Calculated properties

1. Li2ZnB2O5 (Cm): HSE calculated band gap 5.7 eV
2. Li2TiN2 (P4_2/nmc): HSE calculated least direct gap 3.62 eV
3. FeSbO4 (I41md): r²SCAN+rVV10 largest altermagnetic splitting 0.75 eV, mean altermagnetic splitting 0.198 eV
4. NaYFe2O6 (P2_1): r²SCAN+U largest atomic moment 3.68 μB, magnetisation 0.00 T, lead of parallel spins over the best other order -9.8 meV per magnetic atom
5. CdZnTe2 (R3m): r²SCAN+D3 density 5.75 g/cm³, energy above competing phases 22 meV/atom
6. TlBa2GdTe4 (Fmm2): r²SCAN+rVV10 volume 39 Å³ per atom
7. BiCdS2Cl (Pnma): r²SCAN formation energy -0.8 eV per atom
8. NaVN2 (I-42d): r²SCAN density 3.16 g/cm³, cohesive energy 4.73 eV/atom
9. AgGdO2 (R-3m): r²SCAN calculated least direct gap 3.00 eV
10. Cs2RbOsO6 (Fmm2): r²SCAN formation energy -1.4 eV per atom
11. Zr2Ni (Fddd): GGA-PBE formation energy -0.3 eV per atom; vs measured: Zr2Ni (I4/mcm): formation enthalpy = -93.61 kJ/mol (298 K, direct synthesis calorimetry)
12. CaRhPdP2 (I-4m2): r²SCAN formation energy -1.0 eV per atom